Simulation summary

## Rb2CuSbCl6 (Fm-3m)
DFT (r2SCAN) results
lattice constant a: 10.28 Å
density: 3.479 g/cm³
mean distance to the nearest neighbour: 2.731 Å

## γ-germanium monotelluride (Pnma), biaxial ε∥ = +2%, (001) plane
r2SCAN+rVV10 results
lattice constant a: 12.25 Å
lattice constant b: 4.268 Å
lattice constant c: 4.252 Å
density: 5.981 g/cm³
mean distance to the nearest neighbour: 2.814 Å
shortest distance from Te to its first shell of neighbours: 2.814 Å
experimental value: unstrained GeTe (R3m): density = 6.14 g/cm³

## BaSrZr2O6 (Amm2)
DFT-PBEsol results
lattice constant a: 8.318 Å
lattice constant b: 5.884 Å
lattice constant c: 5.898 Å
density: 5.792 g/cm³
mean distance to the nearest neighbour: 2.212 Å
shortest distance from Sr to its first shell of neighbours: 2.704 Å

## RuCuAl2 (Amm2), -1% biaxial strain in the (001) plane
DFT-PBEsol results
lattice constant a: 2.997 Å
lattice constant b: 5.894 Å
lattice constant c: 17.64 Å
density: 6.989 g/cm³
mean distance to the nearest neighbour: 2.539 Å
shortest distance from Cu to its first shell of neighbours: 2.568 Å

## RuVIr2Si8 (P2/m), P = 2.5 GPa
DFT-PBE results
lattice constant a: 7.612 Å
lattice constant b: 3.847 Å
lattice constant c: 7.593 Å
density: 7.105 g/cm³
mean distance to the nearest neighbour: 2.469 Å
mean distance from the V site to its 8 nearest neighbours: 2.508 Å

## Co3Pt2Cu3 (P4mm)
DFT-PBEsol results
lattice constant a: 3.645 Å
lattice constant c: 7.265 Å
density: 13.04 g/cm³
mean distance to the nearest neighbour: 2.518 Å
shortest distance from Co to its first shell of neighbours: 2.435 Å
longest distance from Co to its first shell of neighbours: 2.674 Å

## Cd3HgZn2S6 (Cm), under uniaxial strain of +1.2% in the [100] direction
DFT (r2SCAN) results
lattice constant a: 15.18 Å
lattice constant b: 4.015 Å
lattice constant c: 9.631 Å
density: 5.060 g/cm³
mean distance to the nearest neighbour: 2.426 Å
shortest distance from S to its first shell of neighbours: 2.344 Å

## Nb6Fe6CuZn16 (Fm-3m)
DFT-PBE results
lattice constant a: 11.90 Å

## Ge2SbGaTe5 (P3m1), +1.5% biaxial strain in the (0001) plane
rev-vdW-DF2 results
lattice constant a: 4.255 Å
lattice constant c: 16.49 Å
density: 6.262 g/cm³
mean distance to the nearest neighbour: 2.943 Å
shortest distance from Sb to its first shell of neighbours: 3.014 Å
longest distance from Sb to its first shell of neighbours: 3.201 Å

## MnBi2SnO6 (Cm)
DFT-PBE results
lattice constant a: 5.976 Å
lattice constant b: 5.785 Å
lattice constant c: 8.925 Å
density: 7.417 g/cm³
mean distance to the nearest neighbour: 2.067 Å
β of the conventional cell: 93.77 °

## BaFe3Ni6P5 (P63/mmc)
DFT-PBE results
lattice constant a: 6.732 Å
lattice constant c: 10.05 Å

## BaZrTe3 (P63/mmc)
DFT-PBE results
lattice constant a: 7.790 Å
lattice constant c: 6.638 Å
density: 5.819 g/cm³
mean distance to the nearest neighbour: 3.103 Å

## TiVSi4 (F222)
DFT-PBE results
lattice constant a: 4.692 Å
lattice constant b: 8.126 Å
lattice constant c: 8.461 Å
density: 4.348 g/cm³
mean distance to the nearest neighbour: 2.502 Å

## TiSe2O6 (P21/c)
DFT-PBEsol results
lattice constant a: 4.765 Å
lattice constant b: 8.352 Å
lattice constant c: 6.792 Å
density: 3.958 g/cm³
mean distance to the nearest neighbour: 1.739 Å
β of the conventional cell: 110.5 °
experimental value: a = 4.741, b = 8.255, c = 6.755 Å (crystal structure determination, on the paper's own axes)

## Pd6GeBi (R-3m), biaxial ε∥ = -1.5%, (0001) plane
DFT (r2SCAN) results
lattice constant a: 4.441 Å
lattice constant c: 22.45 Å
density: 11.95 g/cm³
mean distance to the nearest neighbour: 2.636 Å
shortest distance from Bi to its first shell of neighbours: 2.826 Å
longest distance from Bi to its first shell of neighbours: 3.129 Å

## Ni4MgGe (P-6m2), at 15 GPa
DFT-PBEsol results
lattice constant a: 3.948 Å
lattice constant c: 4.832 Å
density: 8.443 g/cm³
mean distance to the nearest neighbour: 2.317 Å
shortest distance from Mg to its first shell of neighbours: 2.280 Å
longest distance from Mg to its first shell of neighbours: 2.586 Å

## MgSnO2 (Imma), Imma atomic arrangement
DFT-PBE results
lattice constant a: 5.555 Å
lattice constant b: 5.594 Å
lattice constant c: 9.295 Å
density: 4.024 g/cm³
mean distance to the nearest neighbour: 2.065 Å

## HfW3S4O4 (Cmmm), biaxial ε∥ = +0.75%, (001) plane
DFT-PBE results
lattice constant a: 7.039 Å
lattice constant b: 8.630 Å
lattice constant c: 6.070 Å
density: 8.307 g/cm³
mean distance to the nearest neighbour: 2.178 Å
shortest distance from S to its first shell of neighbours: 2.404 Å

## TiWCN (P3)
DFT-PBE results
lattice constant a: 5.153 Å
lattice constant c: 5.711 Å
density: 9.775 g/cm³
mean distance to the nearest neighbour: 2.043 Å
shortest distance from Ti to its first shell of neighbours: 2.138 Å
longest distance from Ti to its first shell of neighbours: 2.175 Å

## Ti3Co3Si2Ge (P-6), -2% biaxial strain in the (0001) plane
DFT-PBE results
lattice constant a: 5.967 Å
lattice constant c: 3.774 Å
density: 6.410 g/cm³
mean distance to the nearest neighbour: 2.397 Å
shortest distance from Ti to its first shell of neighbours: 2.564 Å
longest distance from Ti to its first shell of neighbours: 3.107 Å

## Nb2W (Fmmm)
DFT-PBEsol results
lattice constant a: 3.211 Å
lattice constant b: 4.560 Å
lattice constant c: 13.74 Å
density: 12.20 g/cm³
mean distance to the nearest neighbour: 2.760 Å

## InGaAlAs3 (Cm), under uniaxial strain of -1% in the [001] direction
DFT-PBEsol results
lattice constant a: 13.62 Å
lattice constant b: 4.119 Å
lattice constant c: 5.751 Å
density: 4.953 g/cm³
mean distance to the nearest neighbour: 2.477 Å
shortest distance from As to its first shell of neighbours: 2.447 Å

## MnCoPt4Al2 (R-3m)
DFT-PBEsol results
lattice constant a: 4.287 Å
lattice constant c: 21.03 Å
density: 14.11 g/cm³
mean distance to the nearest neighbour: 2.601 Å
shortest distance from Mn to its first shell of neighbours: 2.631 Å
longest distance from Mn to its first shell of neighbours: 2.633 Å

## Y2GeSiO7 (Pm)
DFT-PBE results
lattice constant a: 5.209 Å
lattice constant b: 8.155 Å
lattice constant c: 7.521 Å
density: 4.317 g/cm³
mean distance to the nearest neighbour: 1.785 Å
β of the conventional cell: 109.8 °